DFT results

When tetragonal MnFe₄Al₃ (P4/mmm, tetragonal) (under uniaxial strain of +2% in the [001] direction) is calculated with PBEsol+SOC, the largest atomic spin magnetic moment is 1.792 Bohr magnetons and the max. abs. orbital moment on a single atom is 0.016 Bohr magnetons.

We ran DFT-HSE06 on trigonal Cs₂LiCrBr₆ (P3̄m1, trigonal) (magnetic ordering: 120° spiral) and found that its largest atomic spin magnetic moment is 3.029 Bohr magnetons and its E − E(FM start) is -0.605 meV per Cr atom.

When tetragonal K₂MnCl₄Br₂ (I4/mmm, tetragonal) (under uniaxial strain of -1.2% in the [001] direction) is calculated with DFT-PBEsol, the largest atomic spin magnetic moment is 2.877 Bohr magnetons, the MAE per atom (> 0 for easy axis) is -0.048 meV per atom, the MAE density (easy axis if positive) is -0.296 MJ/m³, the orbital moment of the most magnetic element is -0.005 Bohr magnetons, the E(ε) − E(0) is 0.178 meV per atom and the σ (uniaxial, tension positive) is -0.157 GPa.

We ran mTASK on rutile nickel difluoride (P4₂/mnm, tetragonal) and found that its largest atomic spin magnetic moment is 1.809 Bohr magnetons. In the lab, NiF2 (P42/mnm) shows an ordered moment of 2 μB (rutile, for Ni).

When MgMoF6 (R-3) is calculated with DFT-HSE06, the largest atomic spin magnetic moment is 1.289 Bohr magnetons.

We ran DFT-r2SCAN on tetragonal Ba₂FeF₆ (I4/mmm, tetragonal) (ferromagnetic (110) planes stacked antiferromagnetically) and found that its largest atomic spin magnetic moment is 3.645 Bohr magnetons and its energy relative to the ferromagnetically initialized state is -48.78 meV per Fe atom. When Ba2FeF6 (I4/mmm) is measured, the ordered moment is 3.46 μB (for Fe, 4.2 K).

When cubic perovskite TlNiF₃ ((110) in-plane biaxial strain of +2%) is calculated with DFT-r2SCAN, the largest atomic spin magnetic moment is 1.737 Bohr magnetons, the E(ε) − E(0) is 4.966 meV per atom and the half-trace of the in-plane stress tensor (compression negative) is 2.856 GPa.

We ran DFT-r2SCAN on triclinic Cd₂Mn₂SSe₃ (P1, triclinic) and found that its largest atomic spin magnetic moment is 4.390 Bohr magnetons.

We ran B3PW91 on perovskite thallium manganese fluoride (under uniaxial strain of +2% in the [001] direction) and found that its largest atomic spin magnetic moment is 4.606 Bohr magnetons. As measured, unstrained TlMnF3 (Pm-3m) has an ordered moment of 4.9 μB (for Mn, neutron powder diffraction).

We ran PBEsol+U on ilmenite-type MnGeO3 (R-3) (-1% biaxial strain in the (0001) plane) and found that its largest atomic spin magnetic moment is 4.604 Bohr magnetons. Measurements on unstrained MnGeO3 (R-3) find an ordered moment of 4.6 μB (for Mn, 4.2 K, time-of-flight neutron powder diffraction).

When orthorhombic Cr₂OTeCl₂ (Pmmn, orthorhombic) (under 1 GPa pressure) is calculated with HSE12, the largest atomic spin magnetic moment is 3.267 Bohr magnetons.

When orthorhombic CsUZrTe₅ (Pmma, orthorhombic) (+0.75% [001]/[010] shear strain) is calculated with HISS, the largest atomic spin magnetic moment is 2.069 Bohr magnetons.

When cubic Ca₆CrSO₇ (F4̄3m, cubic) is calculated with DFT-PBEsol, the largest atomic spin magnetic moment is 1.817 Bohr magnetons, the polycrystalline Poisson's ratio ν (Hill average) is 0.256, the aggregate compressional wave velocity V_P is 7.393 km/s, the transverse wave speed c_T in a polycrystalline solid is 4.232 km/s and the Debye temperature from elastic constants is 569.6 K.

When FeMoO3F2 (Cmcm) is calculated with PBE+U, the largest atomic spin magnetic moment is 3.770 Bohr magnetons.

When wurtzite MnTe (P63mc) (-1% biaxial strain in the (10-10) plane) is calculated with LAK (remark: not the ground state), the largest atomic spin magnetic moment is 4.445 Bohr magnetons. In experiments on unstrained MnTe (NiAs type, P63/mmc), the ordered moment is 5 μB (for Mn).

We ran DFT-HSE06 on cubic MnCoAl₄O₈ (F4̄3m, cubic) (remark: not the ground state) and found that its largest atomic spin magnetic moment is 4.511 Bohr magnetons.

We ran optB88-vdW on rhombohedral MgCr₃VS₈ (R3m, rhombohedral) and found that its largest atomic spin magnetic moment is 2.709 Bohr magnetons.

We ran DFT-PBEsol on monoclinic Pt₂FeNi₂Si₂ (C2/m, monoclinic) (parallel spin configuration) and found that its largest atomic spin magnetic moment is 1.815 Bohr magnetons, its DOS within ~0.4 eV of E_F is 0.759 states/eV per atom and its spin polarization near the Fermi level is -33.68 %.

We ran BEEF-vdW on Cs2MnF5 (P4/mmm) (remark: not the ground state) and found that its largest atomic spin magnetic moment is 3.670 Bohr magnetons, its MAE per atom (> 0 for easy axis) is 0.122 meV per atom, its MAE density (easy axis if positive) is 0.924 MJ/m³ and its orbital moment of the most magnetic element is -0.030 Bohr magnetons.

When monoclinic Rb₄RuO₄ (C2/m, monoclinic) (lattice fixed to that of Cs₄RuO₄) is calculated with DFT-PBEsol, the largest atomic spin magnetic moment is 1.260 Bohr magnetons.

When tetragonal LuVNO (P4/mmm, tetragonal) ((001) in-plane biaxial strain of +3%) is calculated with DFT-HSE06, the largest atomic spin magnetic moment is 2.521 Bohr magnetons, the E(ε) − E(0) is 27.29 meV per atom and the half-trace of the in-plane stress tensor (compression negative) is 11.09 GPa.

When orthorhombic iron monoboride (FeB) (Pnma, orthorhombic) (magnetic ordering: 90° spiral) is calculated with DFT-PBEsol, the largest atomic spin magnetic moment is 0.970 Bohr magnetons, the energy relative to the FM-initialized state is 103.1 meV per Fe atom and the DOS within ~0.4 eV of E_F is 1.140 states/eV per atom. In experiments on FeB (Pnma), the ordered moment is 1.1 μB (for Fe, 4 K, magnetisation).

We ran DFT-PBEsol on rhombohedral TiRhCoGe (R3m, rhombohedral) (under biaxial strain of +1.6% in the (0001) plane, other dimensions fixed) and found that its largest atomic spin magnetic moment is 1.201 Bohr magnetons and its half-trace of the in-plane stress tensor (compression negative) is 7.038 GPa.

We ran r2SCAN+rVV10 on monoclinic InCoI₃ (C2/m, monoclinic) (lattice fixed to that of InMnI₃) and found that its largest atomic spin magnetic moment is 2.463 Bohr magnetons.

When triclinic CuS₂O₇ (P1̄, triclinic) (under 9 GPa pressure) is calculated with B3PW91, the largest atomic spin magnetic moment is 0.794 Bohr magnetons.

When tetragonal Ca₂NiN₂ (I4/mmm, tetragonal) (+2.4% [001]/[110] shear strain) is calculated with DFT-r2SCAN, the largest atomic spin magnetic moment is 1.073 Bohr magnetons, the E(ε) − E(0) is 1.011 meV per atom and the stress in shear is 0.880 GPa.

We ran DFT-HSE06 on monoclinic Mn₂HfZr₂S₈ (C2/m, monoclinic) and found that its largest atomic spin magnetic moment is 4.400 Bohr magnetons.

When monoclinic C₁₀H₂₄N₂NiO₆ (C2, monoclinic) is calculated with TASK, the largest atomic spin magnetic moment is 1.692 Bohr magnetons.

We ran rVV10 on trigonal Sn₂NiF₆ (P3̄, trigonal) (ferromagnetic (101̄0) planes stacked antiferromagnetically) and found that its largest atomic spin magnetic moment is 1.674 Bohr magnetons and its total energy relative to the FM-initialised calculation is -0.05 meV per Ni atom.

When rhombohedral Eu₃SnZnTe₅ (R3m, rhombohedral) (under 2 GPa pressure) is calculated with DFT-HSE06, the largest atomic spin magnetic moment is 6.958 Bohr magnetons.

We ran TM on Heusler Cu₂MnSn (moments aligned ↑↑↓↓) and found that its largest atomic spin magnetic moment is 3.576 Bohr magnetons. Experiment gives Cu2MnSn (Heusler, Fm-3m) an ordered moment of 4.1 μB (for Mn).

When triclinic CoMn₂TaO₆ (P1, triclinic) is calculated with DFT-HSE06, the largest atomic spin magnetic moment is 4.186 Bohr magnetons.